When HfPtSi (F-43m) is calculated with SevenNet-l3i5 (machine-learned potential), the average volume per atom is 18.9 Å3/atom. As measured, HfPtSi (Pnma) has a volume of 15.91 Å³/atom (diffraction).
When osbornite (titanium nitride) (+0.5% biaxial strain in the (110) plane) is calculated with MEAM (force field), the average volume per atom is 9.7 Å3/atom. Experimentally, unstrained TiN (Fm-3m) has a volume of 9.49 Å³/atom (diffraction).
When YScAlN3 (P3m1) is calculated with PET-OMAD-S (machine-learned potential), the average volume per atom is 11.2 Å3/atom.
When L12 Pt3Sn (Pm-3m) is calculated with PBE, the average volume per atom is 16.7 Å3/atom. As measured, it has a volume of 16.00 Å³/atom (diffraction).
When B1 cadmium sulfide is calculated with PBEsol, the average volume per atom is 19.7 Å3/atom. In the lab, CdS (F-43m) shows a volume of 24.81 Å³/atom (diffraction).
When rock-salt CsCl (Fm-3m) is calculated with revTPSS, the average volume per atom is 44.1 Å3/atom. Experiment gives it a volume of 43.24 Å³/atom (diffraction).
When TiZr2N3 (I4/mmm) is calculated with PET-OMAD-S (machine-learned potential), the average volume per atom is 11.1 Å3/atom.
When cubic zinc sulfide is calculated with PBE, the average volume per atom is 20.2 Å3/atom. Experiment gives it a volume of 19.78 Å³/atom (diffraction).
When Ge3C (P-4m2) is calculated with r²SCAN, the average volume per atom is 17.0 Å3/atom.
When AgMo3 (P4/mmm) is calculated with r²SCAN, the average volume per atom is 16.1 Å3/atom.
When B2 RuGa (Pm-3m) is calculated with PW91, the average volume per atom is 13.9 Å3/atom. Experimentally, RuGa (Pm-3m) has a volume of 13.64 Å³/atom (diffraction).
We ran r²SCAN on fcc palladium and found that its average volume per atom is 14.9 Å3/atom. Experiment gives it a volume of 14.71 Å³/atom (diffraction).